DFT results

Calculations on rhombohedral ordered Si2.5Ge1.5C (R3m) (under 8 GPa) with r2SCAN yield a change in volume of -6.782 %.

With PBEsol, we obtain for orthorhombic Cd2Zn3Se4Te (Imm2) a mean electron effective mass of 0.07 m_e.

Calculations on orthorhombic Sr2PtO4 (Cmmm) with HSE06 yield a theoretical smallest direct gap of 2.881 eV.

With r2SCAN, we obtain for tetragonal ordered Hf1.5Ti0.5Rh (P4/mmm) a formation energy of -0.61 eV/atom.

With r2SCAN, we obtain for monoclinic barium bismuth oxyborate (BaBiBO4) (C2/m) a formation energy of -2.38 eV/atom.

Calculations on rhombohedral Be4Mg3Se2Te5 (R3m) with r2SCAN yield a theoretical band gap of 2.17 eV.

With rev-vdW-DF2, we obtain for rhombohedral Ge2S3 (R-3m) a lowest optical phonon at the zone centre (negative if imaginary) of 60.94 cm⁻¹.

Calculations on tetragonal Ti2VSi2 (P4/mbm) with PBEsol yield a resistivity from phonons at 300 K (in the basal plane) of 23.67 μΩ cm, a resistivity from phonons at 300 K (along c) of 23.54 μΩ cm, an electron-phonon coupling constant λ of 0.234 and an electrons' mean free path at 300 K of 7.974 nm.

Calculations on monoclinic Sc2AlGaN4 (C2/m) (under biaxial strain of -1.2% in the (001) plane) with LDA yield a volume of 9.7 Å³/atom.

Calculations on tetragonal Zr2As (I4/mmm) with PBEsol (remark: without LO-TO splitting) yield a highest zone-center phonon frequency of 279 cm-1.

Calculations on trigonal GaNH2 (P3m1) with rev-vdW-DF2 yield a volume of 10.4 Å³/atom.

Calculations on orthorhombic CrAu5 (Cmmm) (in the WAu5 lattice) with MACE-MPA-0 (machine-learned potential) yield a lowest optical phonon at the zone centre (negative if imaginary) of 65.97 cm⁻¹.

With WC, we obtain for Mg6SSe5 (C2/m) (remark: doubtful: it includes the strain energy of another functional's geometry) a formation energy of -1.31 eV/atom.

With LDA, we obtain for orthorhombic AgSn2Te3 (Immm) (uniaxial strain ∥ [010]: +3%, transverse dimensions constant) a density of states within about 0.2 eV of the Fermi level of 0.380 states/eV per atom, an energy relative to the unstrained cell of 8.771 meV/atom and a uniaxial stress, positive in tension of 3.150 GPa.

With PET-MAD-S 1.6 (machine-learned potential), we obtain for trigonal In3AlPAs3 (P3m1) a volume of 26.3 Å³/atom.

With EAM (force field), we obtain for MoSi2-type Zr2Pd a volume of 21.0 Å³/atom. Experiment gives it a volume of 19.87 Å³/atom (diffraction).

Calculations on tetragonal Au2ZnGeS4 (I-42m) with r2SCAN+SOC yield a volume of 21.1 Å³/atom.

Calculations on Au2PtZn4 (R-3m) with PET-MAD-S 1.6 (machine-learned potential) (remark: without LO-TO splitting) yield a highest zone-center phonon frequency of 187 cm-1.

Calculations on ScGaAlN3 (I4mm) with vdW-DF-C09 yield a hole mass (harmonic mean over directions) of 0.320 m_e.

With BEEF-vdW, we obtain for HgAlSeI (P3m1) a volume of 37.9 Å³/atom.

Calculations on tetragonal Ag2BC2 (I4/mmm) with HSE06 yield a volume of 12.9 Å³/atom.

With DD-r2SCANH, we obtain for trigonal ZrRuBr6 (P31m) a theoretical band gap of 3.52 eV.

With PBEsol, we obtain for hexagonal KGeSb (P63mc) a lowest optical phonon at the zone centre (negative if imaginary) of 34.98 cm⁻¹.

With r2SCAN, we obtain for trigonal ZnYAl4 (P-3m1) a formation energy of -0.17 eV/atom.

Calculations on monoclinic strontium pyrovanadate (Sr2V2O7) (C2/m) with vdW-DF2 yield a volume of 17.5 Å³/atom. As measured, Sr2V2O7 (P41) has a volume of 14.50 Å³/atom (diffraction).

With PBEsol, we obtain for orthorhombic barium azide (BaN6) (Fddd) a theoretical band gap of 3.65 eV.

With PBEsol, we obtain for tetragonal Cs2PoI6 (I4/m) a shear modulus (Hill average) of 3.70 GPa, a Young's modulus (Hill average) of 10.01 GPa, an elastic constant C11 of 19.24 GPa, an elastic constant C12 of 4.52 GPa and an elastic constant C13 of 10.16 GPa.

Calculations on Ta4Zr2C3 (P3m1) with PET-OMAD-S (machine-learned potential) yield a formation energy of -0.64 eV/atom.

With SevenNet-0 (machine-learned potential), we obtain for BeHgCdO3 (Imm2) a volume of 13.1 Å³/atom.

With HSE06, we obtain for tetragonal FrScO2 (I-42d) a mean electron effective mass of 0.32 m_e.

With r2SCAN+D3(BJ), we obtain for trigonal InSnSe3 (P-31m) a theoretical smallest direct gap of 0.969 eV.

Calculations on tetragonal ScB4N5 (I-4m2) with PBEsol yield a theoretical band gap of 0.00 eV.